Cu3CaO4 in Cmmm, #65 was studied in PBEsol (remark: doubtful), where its bulk modulus equals 107 GPa. Within B3LYP, Ag2SiO3 in P212121 (-0.75% biaxial strain in the (001) plane) is found to have a calculated band gap of 2.4 eV. Within LDA, Pd2HfMg in Fm-3m, #225 is found to have a density of states within about 0.2 eV of the Fermi level of 0.573 states/eV per atom, a mean Fermi velocity of 5.945 10⁵ m/s, a shear modulus (Hill average) of 44.27 GPa, a Young's modulus (Hill average) of 121.2 GPa, an elastic constant C11 of 190.1 GPa and an elastic constant C12 of 136.3 GPa. Within r²SCAN, Sc2TeN in P4/mmm is found to have a volume of 19 Å³ per atom. Within PBEsol+DMFT, Al6AgNiPt2 in P3m1, #156 is found to have a calculated band gap of 0.0 eV. Within PBEsol, Nb6Pt7 in R-3m is found to have a density of states within about 0.4 eV of the Fermi level of 0.849 states/eV per atom. Within PBEsol+DMFT, PdMnSeS3 in Cm, #8 is found to have a largest lasting moment of a d shell in the paramagnet of 3.155 μB and a largest instantaneous moment of a d shell of 3.401 μB. NaIO3 in Pm-3m, #221 was studied in PBEsol, where its volume equals 14 Å³ per atom. Experimentally, NaIO3 (Pna21) has a volume of 14.94 Å³/atom (diffraction).